Task: estimate the r2SCAN+rVV10 result for YInSe3 (R3m).
Answer: formation energy -1.4 eV per atom

Task: estimate the perturbation theory (r2SCAN) result for tetragonal ordered CdTe0.25S0.75 (I-42m, #121) (temperature: 300, bands: hse06, carriers: electrons, doping: 19).
Answer: electronic permittivity, as AMSET was given it 6.1

Task: estimate the DFT-HSE06 result for AgInS2 (Pna21).
Answer: calculated band gap 1.6 eV
In the lab, it shows a band gap of 1.98 eV (300 K, polarized electroreflectance).

Q: What does DFT-r2SCAN give for rhombohedral Zn2InSbO6 (10-14) (R3, #146)?
A: The surface energy is 1.4 J/m².

Task: estimate the strained cells' stresses (r2SCAN) result for tetragonal Cu2MgBr4 (I-42m, #121).
Answer: longitudinal modulus, as AMSET was given it 35 GPa

Task: estimate the DFT-r2SCAN result for ZrTi3N4 (Pm-3m).
Answer: formation energy -1.9 eV per atom

Q: What does DFT-PBEsol give for MgCu2-type lanthanum dialuminide?
A: The logarithmic mean energy of the phonons that couple is 14.9 meV, the London penetration depth without defects is 67 nm, the coherence length without defects is 128 nm, the spread of the superconducting gap over the Fermi surface is 25 % and the product of λ and the phonons' mean square energy is 222 meV².

Task: estimate the r2SCAN+rVV10 result for cubic RuTeSe (P2_13, #198).
Answer: magnetic moment 0.0 μB per atom

Q: What does DFT-r2SCAN give for orthorhombic Ti2Ge3 (150) (Cmce, #64)?
A: The surface energy is 1.4 J/m².

Q: What does rev-vdW-DF2 give for rhombohedral MgSb2Te4 (R-3m, #166)?
A: The volume is 31 Å³ per atom.

Task: estimate the Meep, on r2SCAN result for NaMn2Ge2 (I4/mmm).
Answer: wire-grid extinction ratio at 193 nm 17.8 dB and wire-grid transmittance at 193 nm 28 %

Q: What does r2SCAN+rVV10 give for tetragonal CdIn2SnP4 (I-42m, #121)?
A: The density is 4.79 g/cm³, the energy above competing phases is 1 meV/atom and the cohesive energy is 3.29 eV/atom.

Task: estimate the r2SCAN+U result for magnesiochromite (magnesium chromite).
Answer: lowest optical vibration 209 cm⁻¹

Task: estimate the Boltzmann equation in r2SCAN+U result for triclinic copper(II) tungstate.
Answer: share of the lattice thermal conductivity that is tunnelling between modes at 300 K by the Boltzmann equation in r2SCAN+U 4.67 % and mean width of the phonons, as a share of their frequency, at 300 K by the Boltzmann equation in r2SCAN+U 1.73 %

Q: What does r2SCAN+rVV10 give for monoclinic Bi2SbSe4 (110) (C2/m, #12)?
A: The surface energy is 0.2 J/m².

Q: What does DFT-r2SCAN give for orthorhombic La2YCo (Pnma, #62)?
A: The ratio of the second-greatest to the greatest of the three principal plasma energies is 0.92, the share of sunlight that a flat surface absorbs is 37 %, the transmittance of daylight through a film 200 nm thick is 0.00 %, the plasmonic quality −ε1/ε2 at 555 nm is 0.37, the reflectance at 555 nm is 62 % and the contrast of the reflectance between polarisations at 555 nm is 4 points.

Task: estimate the r2SCAN+U result for rhombohedral ZnMnSn2O6 (R3, #146).
Answer: shear modulus 53 GPa and Young's modulus 144 GPa

Task: estimate the DFT-HSE06 result for delafossite TmAgO2 (remark: 4f levels left out).
Answer: calculated band gap 3.6 eV

Q: What does r2SCAN's bands fitted to HSE06's (with spin-orbit coupling) give for M'-YTaO4 (P2/c)?
A: The band gap of the bands used, in HSE06 with spin-orbit coupling is 5.68 eV.

Q: What does DFT-HSE06 give for hexagonal yttrium oxysulphide (P-3m1, #164)?
A: The calculated band gap is 4.1 eV.
In the lab, it shows a band gap of 4.6 eV.

Q: What does Boltzmann equation in the hybrid HSE06 give for cubic germanium diselenide (Fd-3m, #227) (temperature: 300)?
A: The mean width of the phonons, as a share of their frequency, at 300 K by the Boltzmann equation in HSE06 is 5.51 %.

Task: estimate the DFT-r2SCAN result for hexagonal Hf3Nb2Ga3 (P6_3/mcm, #193).
Answer: formation energy -0.5 eV per atom

Q: What does DFT-r2SCAN give for cubic CuSc5S8 (311) (F-43m, #216)?
A: The surface energy is 0.6 J/m².

Q: What does r2SCAN+D4, with independent particles give for Sb4Te2Se (R-3m)?
A: The film's extinction coefficient k at 193 nm is 1.43 and the film's refractive index n at 193 nm is 0.91.